Calculated properties

BaSr$_{2}$GaO (P4/mmm)
functional: SOGGA
calculated band-gap energy: 0.0 eV

Mo$_{3}$SSe$_{4}$Te (Cm)
functional: LDA
calculated band-gap energy: 0.7 eV

AgNaSn$_{2}$Br$_{6}$ (R3)
functional: PBEsol+D3(BJ)
calculated band-gap energy: 2.6 eV

La2CuSi (Pmm2)
functional: PBEsol
calculated band-gap energy: 0.0 eV

HgScOSe (C2/m)
functional: HSE06
calculated band-gap energy: 1.4 eV

Mo$_{2}$P$_{3}$ (P$\bar{6}$m2), biaxial ε$_{∥}$ = +1.5%, (0001) plane
functional: PBEsol
calculated band-gap energy: 0.0 eV

Mg$_{3}$InN$_{3}$ (P4/mmm)
functional: HSE06
calculated band-gap energy: 0.0 eV

Mg$_{3}$Zn$_{2}$O$_{5}$ (Immm), under 6 GPa
functional: SCAN+rVV10
calculated band-gap energy: 3.6 eV

Cs$_{2}$SrCdCl$_{6}$ (Fm$\bar{3}$m)
functional: HSE06
calculated band-gap energy: 5.6 eV

FrK$_{2}$I$_{2}$Br (Cm)
functional: HSE06
calculated band-gap energy: 4.6 eV

OII-hafnium(IV) oxide, biaxial ε$_{∥}$ = -2.4%, (001) plane
functional: RS-DDH
calculated band-gap energy: 5.1 eV
experimental value: unstrained HfO2 (amorphous): band gap 5.7 eV (electron energy loss spectroscopy)

CaLaRh$_{2}$ (Fm$\bar{3}$m)
functional: HSE06
calculated band-gap energy: 0.0 eV

ScNbMoGa (P4mm)
functional: HISS
calculated band-gap energy: 0.0 eV

BaPdNiSi (R3m)
functional: HSE06
calculated band-gap energy: 0.0 eV

ScAs3Te6 (R3m)
functional: HSE06+D3(BJ)
calculated band-gap energy: 0.7 eV

kesterite-type CZGeSe
functional: B1WC
calculated band-gap energy: 1.1 eV
experimental value: band gap 1.38 eV (powder, diffuse reflectance)

Ni$_{3}$AgAu$_{2}$In$_{6}$ (R$\bar{3}$), biaxial ε$_{∥}$ = +4.5%, (0001) plane
functional: HSE06
calculated band-gap energy: 0.0 eV

SnWS2Te2 (P3m1)
functional: HSE06
calculated band-gap energy: 0.0 eV

HfTi$_{2}$N$_{2}$ (Immm), under 7.5 GPa
functional: HSE06
calculated band-gap energy: 0.0 eV

wurtzite magnesium telluride (P6$_{3}$mc), under +3% shear between [11$\bar{2}$0] and [1$\bar{1}$00]
functional: LDA
calculated band-gap energy: 2.1 eV
experimental value: unstrained MgTe (β, wurtzite, P63mc): band gap 3.49 eV (direct)

Rh2PtGa (P4/mmm), on the lattice of Rh2PtSn
functional: LDA
calculated band-gap energy: 0.0 eV

I$_{8}$BrCl$_{3}$ (P1), biaxial ε$_{∥}$ = -1.5%, (100) plane
functional: optB86b-vdW
calculated band-gap energy: 1.4 eV

Ga3AlN4 (Pm)
functional: PBE0-1/3
calculated band-gap energy: 5.2 eV
experimental value: Ga3AlN4 (alloy, P63mc): band gap 3.95 eV (film, 106 nm, 300 K, spectroscopic ellipsometry)

YTeBr (Pmmn), biaxial ε$_{∥}$ = -1%, (001) plane
functional: HSE06+D3
calculated band-gap energy: 2.0 eV